Calculated properties

1. SnZr2O6 in C2, #5: PBEsol (remark: doubtful) hole conductivity effective mass (directional harmonic mean) 4.902 mₑ
2. Cd3ZnS4 in Pm, -1% biaxial strain in the (001) plane: PBEsol volume 23.0 Å³/atom
3. CoCu in R-3m, #166: SevenNet-0 (machine-learned potential) arithmetic mean of the Voigt and Reuss shear moduli 50.63 GPa, E_Hill 136.7 GPa, total-energy difference E − E_Cmmm -40.70 meV per atom, polycrystalline Poisson's ratio ν (Hill average) 0.350, longitudinal sound speed in the polycrystalline material 4.967 km/s, vt (polycrystal) 2.385 km/s
4. Ga2AlN3 in P3m1: PBEsol (remark: without LO-TO splitting) highest-frequency Γ mode without LO–TO splitting 746 cm-1
5. BaSrZr2O6 in Cmmm, #65: r²SCAN electron band mass 0.53 mₑ
6. B2NP in P3m1, #156, +3% uniaxial deformation along [0001], cell otherwise fixed: PBEsol average nearest-neighbor distance 1.710 Å, min. P–1NN distance 1.855 Å, longest P bond length in the first coordination shell 2.042 Å
7. Cd2B2O5 in P-1, #2: PBEsol volume 11.7 Å³/atom; vs measured: volume = 11.68 Å³/atom (293 K, diffraction)
8. hcp Ta in P63/mmc, #194: r²SCAN volume 18.5 Å³/atom; vs measured: Ta (P-421m): volume = 18.41 Å³/atom (diffraction)
9. Hf2TiSiO8 in I-4m2, #119: PBEsol hole conductivity effective mass (directional harmonic mean) 5.385 mₑ
10. WMoSe4, 2D sheet, uniaxial strain of +3.6% in the sheet plane, transverse to the shortest primitive vector, no Poisson relaxation: PBEsol energy difference ΔE with respect to the unstrained lattice 13.74 meV per atom, uniaxial stress as force per unit width (positive for tension) 3.950 N/m
11. TlCrF5 in Pmn21: PBE+U magnetic moment per atom 0.00 Bohr magnetons per atom
12. PtNiGe2 in P21/m, #11, biaxial ε∥ = -0.75%, (001) plane: MACE-MPA-0 (machine-learned potential) volume 15.4 Å³/atom
13. YPdGa2 in Cmmm: PBE volume 19.9 Å³/atom
14. CsKAgLaCl6 in F-43m, #216: PET-OMAD-S (machine-learned potential) volume 31.6 Å³/atom
15. calcite-type InBO3 in R-3c, #167, biaxial ε∥ = -1%, (0001) plane: PBEsol (remark: without LO-TO splitting) highest-frequency Γ mode without LO–TO splitting 1237 cm-1
16. Ag2Li4BiSb in P4/nmm, #129, uniaxial strain ε = +1% along [100]: PET-OMat-S (machine-learned potential) volume 19.0 Å³/atom